{"compound": "tetragonal CuCd2GaS4", "space_group": "I-42m", "system": "-1% uniaxial deformation along [001]", "method": "HSE", "computed bandgap energy [eV]": 1.94}
{"compound": "orthorhombic La2NiSn", "space_group": "Pnma", "method": "HSE12s", "computed bandgap energy [eV]": 0.00}
{"compound": "BaZrO3", "space_group": "I4/mcm", "method": "evGW@r²SCAN", "computed bandgap energy [eV]": 5.49, "experiment": "BaZrO3 (perovskite, Pm-3m): band gap 5.0 eV (powder, optical spectroscopy)"}
{"compound": "rhombohedral Sr2BiSbO6", "space_group": "R-3", "system": "pressure: 8 GPa", "method": "HSE", "computed bandgap energy [eV]": 3.49}
{"compound": "rhombohedral NaFe2BiO6", "space_group": "R3", "system": "AFM, alternating (0001) planes", "method": "HSE", "computed bandgap energy [eV]": 0.80}
{"compound": "Al3BN4", "space_group": "R3m", "method": "CAM-B3LYP", "computed bandgap energy [eV]": 7.76}
{"compound": "Cd3HgTe4", "space_group": "Fmm2", "method": "M06-SX", "computed bandgap energy [eV]": 1.16, "experiment": "Cd0.75Hg0.25Te (alloy, F-43m): optical gap 1.15 eV (film, electrodeposited as x = 0.72, annealed at 300 C with Hg loss, optical absorption)"}
{"compound": "C10H8Cl2F2N2Pt", "space_group": "P-1", "system": "at 1.5 GPa", "method": "r²SCAN+D3(BJ)", "computed bandgap energy [eV]": 2.55}
{"compound": "hexagonal LaYNi4Ga2", "space_group": "P-6m2", "system": "biaxial ε∥ = +3.6%, (0001) plane", "method": "HLE17", "computed bandgap energy [eV]": 0.00}
{"compound": "15R-SiC", "system": "-0.8% uniaxial deformation along [1-100]", "method": "HSE", "computed bandgap energy [eV]": 2.78, "experiment": "unstrained SiC (15R, R3m): band gap 2.9 eV (300 K)"}
{"compound": "tetragonal MoZn", "space_group": "I4/mmm", "system": "biaxial ε∥ = -2%, (100) plane", "method": "optPBE-vdW", "computed bandgap energy [eV]": 0.00}
{"compound": "hexagonal Ba3Mg3In2Ga", "space_group": "P-62m", "method": "HSE03", "computed bandgap energy [eV]": 0.00}
{"compound": "orthorhombic Ti5Cr", "space_group": "Cmmm", "method": "EV93", "computed bandgap energy [eV]": 0.00}
{"compound": "rock-salt ScSe", "system": "biaxial ε∥ = -1.5%, (111) plane", "method": "HSE", "computed bandgap energy [eV]": 0.00}
{"compound": "rhombohedral HfSiC2", "space_group": "R3m", "method": "HSE", "computed bandgap energy [eV]": 1.46}
{"compound": "Na2Se5", "space_group": "C2/m", "system": "+2.25% shear strain between [001] and [010]", "method": "HSE", "computed bandgap energy [eV]": 1.12}
{"compound": "MgZnNa4Si2Se8", "space_group": "Amm2", "system": "at 2 GPa", "method": "vdW-DF", "computed bandgap energy [eV]": 1.47}
{"compound": "cubic Nb4CuTe8", "space_group": "F-43m", "system": "using the V4CuTe8 cell parameters", "method": "HSE", "computed bandgap energy [eV]": 0.00}
{"compound": "tetragonal W5Si3", "space_group": "I4/mcm", "method": "BLYP", "computed bandgap energy [eV]": 0.00, "experiment": "band gap 0 eV (a metal, no gap)"}
{"compound": "MgS", "space_group": "P3m1", "method": "GW (G0W0 from r²SCAN)", "computed bandgap energy [eV]": 5.31}
{"compound": "Cs3K2AgSb2", "space_group": "R-3m", "method": "evGW0@PBEsol", "computed bandgap energy [eV]": 1.84}
{"compound": "tetragonal Ti2Cu3", "space_group": "I4/mmm", "method": "GGA-PBEsol", "computed bandgap energy [eV]": 0.00}
{"compound": "monoclinic Na2AlGaTe4", "space_group": "Pc", "method": "HSE", "computed bandgap energy [eV]": 2.58}
{"compound": "Pb2BiSbTe5", "space_group": "P1", "method": "HSE", "computed bandgap energy [eV]": 0.93}